## wurtzite BeO [P63mc], -1.5% biaxial strain in the (11-20) plane
PET-MAD-S 1.6+D3(BJ) (machine-learned potential) results
volume: 6.6 Å³/atom
observed: unstrained BeO (P63mc): volume = 6.90 Å³/atom (diffraction)

## RbAlSi [P63/mmc]
PBEsol results
remark: doubtful: the gap is so narrow that the bands may be inverted
hole mass (harmonic mean over directions): 0.225 m_e

## rhombohedral PdMg₂Sr [R3m]
r2SCAN+SOC results
formation energy: -0.35 eV/atom

## trigonal In₂Ag₂MgSr [P-3m1]
HISS+SOC results
lowest optical phonon at the zone centre (negative if imaginary): 47.97 cm⁻¹